Calculated properties

GGA-PBE gives B20 cobalt monosilicide (+0.5% biaxial strain parallel to (001)) an E_strained − E_unstrained of 0.619 meV/atom and a half-trace of the in-plane stress tensor (compression negative) of 1.949 GPa. GGA-PBEsol predicts that LaLi6Sc (space group R-3m) has a formation enthalpy of 0.2 eV atom⁻¹. GGA-PBE predicts that a sheet of InGaTe2 (remark: doubtful) has a CBM effective mass of 0.30 m₀. LDA predicts that Pd2HgMgO4 (space group C2/m) has a mass per unit volume of 8.323 g/cc, a mean nearest-neighbour (NN) spacing of 1.941 Å, a cell length a of 12.36 Å, a cell parameter along the b axis of 3.049 Å, a unit-cell parameter c of 5.346 Å and a conventional unit cell angle β of 96.51 degrees. PET-MAD-S 1.6 (machine-learned potential) predicts that Hf3ZrO8 (space group P-42m) (+2% strain along [001], no Poisson relaxation) has an E_strained − E_unstrained of 4.287 meV/atom and a uniaxial normal stress (compression negative) of 5.814 GPa. GLLB-SC gives ScPb2SbO6 (space group Imm2) a directionally averaged hole effective mass (harmonic mean) of 0.845 m₀. SCAN predicts that chromous oxide (CrO) (space group P4_2/mmc) (-1.6% biaxial strain parallel to (001)) has a CBM effective mass of 0.82 m₀. GGA-PBEsol predicts that Ag6ZnSn (space group Pmm2) (under an applied pressure of 5 GPa) has a volume per atom of 16 A^3/atom. GGA-PBEsol gives Mg2CdO3 (space group Immm) (-3% biaxial strain parallel to (001)) a longest Cd–neighbour distance in the first coordination sphere of 2.326 Å and a (001) out-of-plane strain of 2.175 %. GGA-PBE predicts that Sc3Al2InN6 (space group C2/m) has a CBM effective mass of 0.28 m₀. HSE gives a 2D slab of Sn4Se4TeS3 a theoretical minimum vertical band gap of 1.396 eV. GGA-PBE predicts that rock-salt ZnO (space group Fm-3m) has a static ε_r of 30. In the lab, ZnO (wurtzite, P63mc) shows a static permittivity of 8.5 (averaged). PBE+D3(BJ) predicts that NbMo2ReS8 (space group P-6m2) (-1.5% biaxial strain parallel to (0001)) has a magnetization M of 0.0 μB/atom. PW91 predicts that LaAuAl3 (space group I4mm) (at 3 GPa) has an average DOS within approximately ±0.2 eV of the Fermi level of 0.251 states/eV per atom. PET-OMat-S (machine-learned potential) gives In4As2NSb (space group Pm) a formation enthalpy of 0.0 eV atom⁻¹. LDA predicts that InAl2BP4 (space group R3m) (on the lattice of InAl2BAs4) (remark: without LO-TO splitting) has a highest Γ-point phonon frequency of 665 1/cm. r2SCAN+D3(BJ) gives Bi3SbTe6 (space group Pm) (ε_[100] = +1.2%, uniaxial) a longest Sb–neighbour distance in the first coordination sphere of 3.254 Å and a mean strain normal to the load axis of -0.402 %. GGA-PBE predicts that Co2NiSi6 (space group Immm) has a cell length a of 3.795 Å, a cell parameter along the b axis of 5.384 Å, a unit-cell parameter c of 11.39 Å, a mass per unit volume of 4.923 g/cc and a mean nearest-neighbour (NN) spacing of 2.318 Å. r2SCAN+D3(BJ) gives InGaPSb (space group P3m1) (+2% biaxial strain parallel to (0001)) an average DOS within approximately ±0.2 eV of the Fermi level of 0.128 states/eV per atom. r²SCAN predicts that Ge8S2Se5Te (space group Pm) (ε_[100] = -1%, uniaxial) has a CBM effective mass of 0.26 m₀. GGA-PBEsol gives GeSi3 (space group R3m) (-1.2% biaxial strain parallel to (0001)) (remark: without LO-TO splitting) a highest Γ-point phonon frequency of 503 1/cm. In experiments on Si0.75Ge0.25 (diamond-type random alloy, Fd-3m), the highest zone-centre phonon is 502 cm⁻¹ (film, 300 K, Raman scattering). GGA-PBE predicts that Lu4Ni2C5 (space group Pmm2) has a volume per atom of 13 A^3/atom. GLLB-SC gives Ga2SeS (space group P-6m2) (+2% strain along [1-100], no Poisson relaxation) a CBM effective mass of 0.19 m₀. PBE+D3(BJ) gives Sn2SSe2Te (space group P3m1) a volume per atom of 26 A^3/atom. GLLB-SC predicts that Pb2HgI6 (space group P3m1) has a CBM effective mass of 0.85 m₀. PBE0@PBE gives GeSiO4 (space group C2) (at 12 GPa) a theoretical energy gap of 7.0 eV. rev-vdW-DF2 gives PbGeH8 (space group Amm2) a mass per unit volume of 4.583 g/cc, a mean nearest-neighbour (NN) spacing of 1.113 Å, a cell length a of 4.516 Å, a cell parameter along the b axis of 4.112 Å, a unit-cell parameter c of 11.24 Å and an average first-shell bond length around the Ge site of 2.454 Å. PBE0@PBE gives cubic potassium metatantalate (-1.6% biaxial strain parallel to (001)) a theoretical energy gap of 4.6 eV. In experiments on unstrained KTaO3 (Pm-3m), the band gap is 3.4 eV. LDA gives ScGaAl2N4 (space group P-42m) a formation enthalpy of -1.5 eV atom⁻¹. GGA-PBEsol predicts that HfMoTi2O8 (space group Cmmm) has a mass per unit volume of 6.205 g/cc, a mean nearest-neighbour (NN) spacing of 1.981 Å, a cell length a of 6.612 Å, a cell parameter along the b axis of 6.659 Å, a unit-cell parameter c of 6.055 Å and an average of the 6 shortest interatomic distances from the Mo site of 1.991 Å. WC gives a 2D slab of TiZr2S4Se2 an ionization energy of 5.8 eV. PET-OMat-S (machine-learned potential) gives AlScGa6N8 (space group C2/m) a volume per atom of 10 A^3/atom.